Li2ZnGeO4 (Pc, No. 7) was studied in r2SCAN, where its average volume per atom equals 10.8 Å^3/atom. Within r²SCAN+rVV10, CrNbSe5 (P21/m) (remark: the magnetic order is undecided) is found to have a net magnetic moment μ of 0.41 μB/atom. ordered CdSn0.5Ge0.5P2 (I-4, No. 82) was studied in r²SCAN+rVV10, where its average volume per atom equals 23.7 Å^3/atom. Within r2SCAN, the (1 0 3) facet of ThIr2Si2 (P4/nmm, No. 129) is found to have a surface energy of 1.80 J/m^2. Within r2SCAN, Ti6Co5 (Cmmm, No. 65) is found to have a B0 of 141 GPa. Within r2SCAN, the (1 1 0) facet of LuFe4Ge2 (Pnnm, No. 58) is found to have a surface energy of 1.65 J/m^2. Within r2SCAN, Pb7Ti8SiO24 (Cm, No. 8) is found to have a density ρ of 7.06 g cm⁻³, an energy relative to competing phases of 111 meV atom⁻¹ and a cohesive energy per atom of 5.78 eV atom⁻¹. Within r2SCAN, BaNb2V2O11 (R-3m, No. 166) (remark: with most of the surface rearranged) is found to have an elongation of the equilibrium crystal shape of 1 and a flatness of the equilibrium crystal habit of 1.57. Within r2SCAN, Sm8Pd7BiSb16 (I-4m2, No. 119) is found to have a density ρ of 8.65 g cm⁻³, an energy relative to competing phases of 77 meV atom⁻¹ and an electronic DOS g(EF) of 0.42 per eV per atom. Within r2SCAN, the (1 3 0) facet of Nb3Ga (P42/n, No. 86) is found to have a surface energy of 2.20 J/m^2. Experiment gives ZrMo2O8 (phase not stated) a density of 3.9 g/cm³. ZrMo2O8 (C2/m, No. 12) was studied in r²SCAN+rVV10, where its density ρ equals 4.35 g cm⁻³, its energy relative to competing phases equals 27 meV atom⁻¹ and its cohesive energy per atom equals 6.22 eV atom⁻¹. Within r2SCAN, Tb5Ge3C (C2/m, No. 12) (without spin polarization) is found to have a formation energy of -0.87 eV atom⁻¹. The (1 0 0) facet of Ti3V3Ge5 (C2/m, No. 12) was studied in r2SCAN, where its surface energy equals 1.67 J/m^2. Within r2SCAN, scheelite-type EuMoO4 is found to have a site magnetic moment (max.) of 6.57 μB, a magnetisation μ0M of 0.98 T and an energy by which FM order is favored over the best competing order of 13 meV per magnetic atom. KPbVO4 (Pnma) was studied in DD-r²SCANH with spin-orbit coupling, where its calculated energy band gap equals 5.27 eV. Within HSE06, Cs3LaV2O8 (P-3m1) is found to have a calculated energy band gap of 5.01 eV. ordered Ga0.5Al0.5Sb (R3m, No. 160) was studied in DD-r²SCANH with spin-orbit coupling, where its energy by which the lowest direct gap exceeds the band gap with the DD-r2SCANH functional equals 0.00 eV. Within r2SCAN, Cu13Si2 (Cmcm, No. 63) is found to have a G of 53 GPa and an E of 145 GPa. WMn2P12 (C2/c, No. 15) was studied in r2SCAN, where its density ρ equals 5.10 g cm⁻³, its energy relative to competing phases equals 7 meV atom⁻¹ and its cohesive energy per atom equals 4.00 eV atom⁻¹. CaBe2Ge2 (P4/nmm, No. 129) was studied in r2SCAN, where its G equals 60 GPa and its E equals 144 GPa. Experiment gives InS (Pnnm) a band gap of 2.07 eV (β, orthorhombic, indirect). Within GW (G₀W₀@r²SCAN), orthorhombic InS (Pnnm, No. 58) (start: r²SCAN) is found to have a calculated energy band gap of 1.95 eV. KAg2Te2 (I4/mmm, No. 139) was studied in r²SCAN+rVV10, where its formation energy equals -0.46 eV atom⁻¹. Within r²SCAN+rVV10, the (110) surface of CdZn3Se4 (P-43m) is found to have a semi-local DFT electron affinity (EA) of 4.38 eV and an E_vac − E_VBM (semilocal DFT) of 5.95 eV. Ca3Ga2Si3O12 (Ia-3d, No. 230) was studied in an estimate of Ce³⁺'s light (PBEsol ΔSCF and a learned potential's force constants, scaled to measurement), where its estimated photon energy of 5d → 4f emission from trivalent cerium equals 2.50 eV. Within PBEsol, titanite-type CaAlTaO5 is found to have a calculated energy band gap of 3.96 eV. Within PBEsol, orthorhombic SrZrO3 (Pnma, No. 62) is found to have a net magnetic moment μ of 0.00 μB/atom. The (021) surface of Bi31CrO32Se16 (Cmm2) was studied in r2SCAN (remark: perhaps lowered by a distortion), where its surface energy equals 0.48 J/m^2. Experimentally, Cd0.2Zn0.8Se (alloy, zincblende, F-43m) has a band gap of 2.37 eV (film, 300 K, spectroscopic ellipsometry). Within G0W0 with spin-orbit coupling, ordered Cd0.2Zn0.8Se (R3m, No. 160) is found to have a calculated energy band gap of 2.10 eV. Within HSE06, Rb3AsS4 (Pnma, No. 62) is found to have a calculated lowest direct bandgap of 3.32 eV and a calculated band gap with SOC of 3.32 eV. GaBi2Te (P4/mmm, No. 123) was studied in r²SCAN+rVV10, where its net magnetic moment μ equals 0.00 μB/atom. ScPt5Ge (P4/mmm, No. 123) was studied in r2SCAN, where its average volume per atom equals 16.1 Å^3/atom. BaMgO2 (P3121, No. 152) was studied in the study of doping limits (r²SCAN, against HSE06's band edges), where its EC − EF at the n-type doping limit equals -0.11 eV and its EF − EV at the p-type doping limit equals 0.42 eV.